Task: estimate the PET-MAD-S 1.6 (machine-learned potential) result for As substituting for Te (site 2 of 2) in Pb4SnSe2Te3 in C2/m (1 in 9).
Answer: substitution energy E_sub 0.80 eV

Task: estimate the DFT (LDA) result for the (010) facet of orthorhombic AlYN2 in Pna21 (14.0 Å film).
Answer: CBM depth below vacuum 2.12 eV

Q: What does DFT (PBEsol) give for a substitutional Pb impurity at the Sn site in tetragonal SnIn3 in P4/mmm (1 in 8)?
A: The unit cell dimension a is 4.779 Å, the ⟨d⟩ from the doped site to its 12 NNs is 3.356 Å and the relative change in mean atomic volume is 0.507 %.

Task: estimate the HISS+SOC result for the (100) surface of AgIn2AsSe2 in I-4m2 (8.5 Å film).
Answer: CBM depth below vacuum 4.52 eV

Q: What does DFT (PBEsol) give for Li3Ag2O4 in C2/m?
A: The E_form is -1.05 eV/atom.

Task: estimate the BEEF-vdW result for a neutral vacancy on the Ru sublattice (11-fold site) in hexagonal Ru6CaP4 in P-6m2 (33-atom cell).
Answer: electronic density of states near the Fermi level (within about 0.4 eV) 0.614 states/eV per atom

Task: estimate the DFT (r2SCAN) result for the (010) surface of HfAu5 in Cmmm (6.0 Å film).
Answer: work function 4.93 eV

Task: estimate the DFT (PBEsol) result for Sc substituting for Mo in cubic perovskite BaMoO3 in Pm-3m (1 in 8) (remark: doubtful).
Answer: substitution energy E_sub -4.32 eV

Q: What does DFT (PBEsol) give for the (010) facet of orthorhombic Cu5Pd6Ge in Cmmm (18.9 Å film)?
A: The work function is 4.99 eV.

Experimentally, In0.5Ga0.5N (alloy, wurtzite, P63mc) has a band gap of 1.75 eV (film, 295 K, optical absorption).
Task: estimate the MVS result for a substitutional As impurity at the N site (next to 4 In) in tetragonal GaInN2 in P-4m2 (1 in 16).
Answer: computed largest spacing between adjacent energy levels near the Fermi level 0.317 eV and computed electronic gap between occupied and empty levels 0.317 eV

Q: What does DFT (r2SCAN) give for rhombohedral SrCs2Se2O8 in R-3m?
A: The effective mass of electrons is 0.51 m0.

Q: What does DFT (PBEsol) give for a neutral vacancy on the Ca sublattice in cubic Ag16Ca6N in Im-3m (46-atom cell)?
A: The electronic density of states near the Fermi level (within about 0.4 eV) is 0.351 states/eV per atom.

Task: estimate the optB88-vdW result for Ga substituting for Si in HfPtSi in Pnma (1 in 8).
Answer: computed electronic gap between occupied and empty levels 0.000 eV

Task: estimate the DFT (r2SCAN) result for monoclinic Zn2CdMgSi2O8 in Pm.
Answer: effective mass of electrons 0.34 m0

Task: estimate the BEEF-vdW result for Au substituting for Mn in MnAl6 in Cmcm (1 in 4) (remark: doubtful: it includes the strain energy of another functional's geometry).
Answer: substitution energy E_sub 1.39 eV

Task: estimate the r2SCAN+rVV10 result for rhombohedral MoLa2MgO6 in R-3.
Answer: electronic density of states near the Fermi level (within about 0.4 eV) 0.302 states/eV per atom, spin polarization near E_F 100 % and highest spin magnetic moment among all atomic sites 1.197 μ_B

Task: estimate the DFT (LDA) result for a substitutional Br impurity at the Se site (site 1 of 3) in monoclinic Sc4SSe5 in C2/m (1 in 15) (remark: doubtful: it includes the strain energy of another functional's geometry).
Answer: substitution energy E_sub -0.89 eV

Task: estimate the DFT (r2SCAN) result for Br substituting for Se (site 1 of 4) in 6R-TaSe2 in R3m (1 in 16) (remark: doubtful: it includes the strain energy of another functional's geometry).
Answer: substitution energy E_sub -0.14 eV

Task: estimate the DFT (r2SCAN) result for a neutral vacancy on the U sublattice in orthorhombic AgUCsSe3 in Cmcm (36-atom cell).
Answer: electronic density of states near the Fermi level (within about 0.4 eV) 0.223 states/eV per atom, spin polarization near E_F 71.72 %, total spin moment m_s of the cell 6 μ_B and highest spin magnetic moment among all atomic sites 1.836 μ_B

Q: What does MS-B86bl give for the (010) facet of orthorhombic MoTa2Ti in Immm (9.2 Å film)?
A: The computed band gap E_g is 0.00 eV.

Q: What does DFT (PBEsol) give for orthorhombic TaLuN2O in Fmmm?
A: The mean atomic volume is 11.9 Å^3/atom.

Task: estimate the DFT (PBEsol) result for orthorhombic InAl3Ga4Mn4 in Imm2.
Answer: B_0 108 GPa

In the lab, PtS2 (P-3m1) shows a volume of 18.26 Å³/atom (diffraction).
Task: estimate the rev-vdW-DF2 result for 1T-platinum disulfide in P-3m1.
Answer: mean atomic volume 18.1 Å^3/atom

Q: What does DFT (PBEsol) give for a neutral W vacancy (site 1 of 3) in W3Mo5N4 in Pmm2 (24-atom cell, from the pure elements)?
A: The defect formation energy is 0.87 eV.

Task: estimate the DFT (r2SCAN) result for a substitutional Cd impurity at the Ni site in rhombohedral NiInO3 in R3c (1 in 8) (remark: doubtful: it includes the strain energy of another functional's geometry).
Answer: substitution energy E_sub 0.64 eV

When bulk SnSe (orthorhombic layered Pmcn, Pnma) is measured, the smallest direct gap is 1.05 eV (300 K, polarised white-light reflection/transmission).
Q: What does HISS give for an isolated sheet of monoclinic tin selenide (SnSe) in P21/m (1 layer) (remark: doubtful: the cells may differ in a second way, such as a distortion that only some of them made, so their differences needn't come from the stated change)?
A: The computed minimum vertical band gap is 1.579 eV and the harmonic mean of the directional hole effective masses is 0.112 m0.

Q: What does SevenNet-0 (machine-learned potential) give for a neutral Sb-on-Sn antisite in Pd3AuSn2Sb6 in R-3 (24-atom cell, from the pure elements)?
A: The defect formation energy is -0.02 eV.

Q: What does SCAN+rVV10 give for a neutral vacancy on the Zr sublattice in tetragonal ZrLaGe in P4/nmm (24-atom cell)?
A: The electronic density of states near the Fermi level (within about 0.4 eV) is 1.095 states/eV per atom.

Q: What does hybrid DFT (HSE06) give for a substitutional Sn impurity at the Tl site (site 2 of 2) in rhombohedral Tl2CoGeO6 in R3 (1 in 8)?
A: The electronic density of states near the Fermi level (within about 0.4 eV) is 0.042 states/eV per atom, the spin polarization near E_F is -4.64 %, the total spin moment m_s of the cell is 11.96 μ_B and the highest spin magnetic moment among all atomic sites is 2.691 μ_B.

Task: estimate the DFT (PBEsol) result for monoclinic LiSeAsS in Cm.
Answer: unit cell dimension a 5.351 Å, length of lattice vector b 5.297 Å, lattice parameter c 5.548 Å, crystal density 4.078 g/cm³, average nearest-neighbor distance ⟨d_NN⟩ 2.389 Å and conventional unit-cell parameter β 92.66 deg

Q: What does SevenNet-l3i5 (machine-learned potential) give for TaV5W6 in Immm?
A: The Voigt–Reuss–Hill shear modulus is 62.46 GPa, the Hill Young's modulus E_H is 173.7 GPa, the ν (Hill average) is 0.391, the longitudinal wave velocity of the polycrystalline aggregate is 4.962 km/s, the transverse elastic wave velocity in the polycrystal is 2.102 km/s and the Debye temperature from elastic wave velocities is 286.5 K.

Task: estimate the PET-OMat-S (machine-learned potential) result for Au4Cu4In in I4/m (remark: doubtful: it relaxed to a cell whose proportions differ from the given one's by over 8%).
Answer: C44 28.14 GPa, ν (Hill average) 0.426, longitudinal wave velocity of the polycrystalline aggregate 3.210 km/s, transverse elastic wave velocity in the polycrystal 1.152 km/s and Debye temperature from elastic wave velocities 154.9 K